Simulation summary

Calculations on Pt3 S4 Se6 V2 (space group P3m1, trigonal) ((0001)-plane biaxial strain: +1.5%) with r²SCAN+D3(BJ) yield a perpendicular strain ε_⊥ along the (0001) normal of -2.751 %.

Calculations on Fe5 Ga1 Pb2 (space group I4/mmm, tetragonal) with PBEsol+SOC yield a mean density of states in a window of roughly ±0.2 eV centred on E_F of 0.987 states/eV per atom, a maximum site-projected spin moment of 2.506 μ_B and a max. abs. orbital moment on a single atom of 0.085 μ_B.

With r²SCAN+D3(BJ), we obtain for C1 Nb2 Se2 (space group R3̄m, rhombohedral) ((0001)-plane biaxial strain: +1%) a volume of 17.5 Å³ per atom.

With DFT-r2SCAN, we obtain for Cd2MgWO6 (space group P21/c) an energy at which optical absorption first reaches 10 per micrometre of 3.448 eV, a reflectance at 589 nm of 17.91 %, an index of refraction at 589 nm of 2.468, an optical constant k at λ = 589 nm of 0.000, an index of refraction at 193 nm of 1.606 and an optical constant k at λ = 193 nm of 0.759.

With vdW-DF2, we obtain for Ca1 Fe1 Os1 P2 (space group I4̄m2, tetragonal) (remark: doubtful: it relaxed to a cell whose proportions differ from the given one's by over 8%) a heat of formation of -0.61 eV per atom.

With DFT-r2SCAN, we obtain for Al3 As5 Ga4 Sb2 (space group R3m, rhombohedral) (remark: doubtful: the gap is so narrow that the bands may be inverted) a hole effective mass (harmonic mean over directions) of 0.186 m₀.

Calculations on Cl6 Ga1 Ru1 (space group R3̄, rhombohedral) with DFT-PBEsol yield a heat of formation of -0.77 eV per atom.

Calculations on Cu1 N2 Na5 (space group I4/mmm, tetragonal) with WC yield a calculated energy gap of 0.00 eV.

With LAK, we obtain for TaC (space group P-62m) (-2% biaxial strain in the (10-10) plane) a mean density of states in a window of roughly ±0.2 eV centred on E_F of 0.510 states/eV per atom.

Calculations on Ag1 I6 Na1 (space group P1̄, triclinic) ((001)-plane biaxial strain: -0.75%) with MS-PBEl yield a m_e* of 1.07 m₀.

Calculations on Br5 Cl1 Cr1 Cs2 (space group I4mm, tetragonal) ((001)-plane biaxial strain: +2.4%) with DFT-r2SCAN yield a unit cell dimension a of 7.399 Å, a cell parameter along the c axis of 11.11 Å, a volumetric mass density of 4.109 g/cm^3, an average nearest-neighbor distance ⟨d_NN⟩ of 2.732 Å, a shortest Cr–X distance (X in the first shell) of 2.320 Å and a first-shell Cr bond distance (max.) of 2.534 Å.

Calculations on Si3 U1 (space group Pm3̄m, cubic) with rVV10 yield a volume of 16.6 Å³ per atom. In experiments on it, the volume is 16.36 Å³/atom (diffraction).

Calculations on Be1 Se1 Te1 Zn1 (space group Ima2, orthorhombic) with PET-OMAD-S (machine-learned potential) yield a modulus of rigidity (Hill average) of 32.52 GPa, a VRH-averaged elastic modulus E of 82.71 GPa, a maximum zone-centre vibrational frequency of the computational cell of 507.6 cm⁻¹, an energy difference ΔE with respect to the Pmm2 ordered configuration of 2.043 meV/atom, a Poisson's ratio (Voigt–Reuss–Hill average) of 0.272 and a polycrystalline longitudinal sound velocity of 4.445 km s⁻¹.

Calculations on TiPt2S4Te2 (space group C2/m) with HSE06+D3(BJ) (remark: doubtful: it includes the strain energy of another functional's geometry) yield a heat of formation of -0.62 eV per atom.

With rVV10, we obtain for C₅H₁₃Cl₃N₂Mg (space group P2₁, monoclinic) (remark: without LO-TO splitting) a highest Γ-point phonon frequency of 3223 cm⁻¹.

Calculations on As4 Ta3 W1 (space group P1̄, triclinic) with DFT-r2SCAN yield a volume of 17.5 Å³ per atom.

With DFT-r2SCAN, we obtain for Ni1 O1 Zr3 (space group Cmcm, orthorhombic) ((010)-plane biaxial strain: +0.75%) a unit cell dimension a of 3.360 Å, a length of lattice vector b of 10.88 Å, a cell parameter along the c axis of 8.855 Å, a volumetric mass density of 7.148 g/cm^3, an average nearest-neighbor distance ⟨d_NN⟩ of 2.373 Å and a shortest Ni–X distance (X in the first shell) of 2.658 Å.

Calculations on Mn1 Sb2 Sr1 (space group P4/nmm, tetragonal) ((001)-plane biaxial strain: +0.75%) with DFT-r2SCAN yield a perpendicular strain ε_⊥ along the (001) normal of -0.543 %.

With DFT (LDA), we obtain for Cl5 Cs2 In1 (space group P4/mmm, tetragonal) (+1% strain applied along the [100] axis) (remark: doubtful) a hole effective mass (harmonic mean over directions) of 1.851 m₀.

With DFT (LDA), we obtain for Ge1 S2 (space group I4̄2d, tetragonal) ((100)-plane biaxial strain: -1%) a hole effective mass (harmonic mean over directions) of 0.501 m₀, an energy relative to the unstrained structure of 1.075 meV/atom and a mean in-plane stress σ_∥ (positive = tensile) of -0.816 GPa.

Calculations on Mn1 Nb2 Pd9 (space group P4/mmm, tetragonal) with DFT-PBEsol yield a bulk modulus B_0 of 206 GPa.

With DFT-r2SCAN, we obtain for As1 Mn1 Mo1 (space group P4/nmm, tetragonal) (uniaxial [100] strain of +3%, laterally clamped) a mean density of states in a window of roughly ±0.4 eV centred on E_F of 0.570 states/eV per atom and a maximum site-projected spin moment of 3.642 μ_B.

Calculations on Al1 Ga3 O8 Zn2 (space group R3̄m, rhombohedral) with DFT-r2SCAN yield a m_e* of 0.28 m₀.

With HSE06+D3(BJ), we obtain for C₁₄H₂₂CuN₄ (space group P1̄, triclinic) (under 0.5 GPa pressure) (remark: doubtful: the cell isn't fully relaxed) a volume of 8.0 Å³ per atom. Experimentally, C14H22CuN4 (P-1) at ambient pressure has a volume of 8.91 Å³/atom (173 K, diffraction).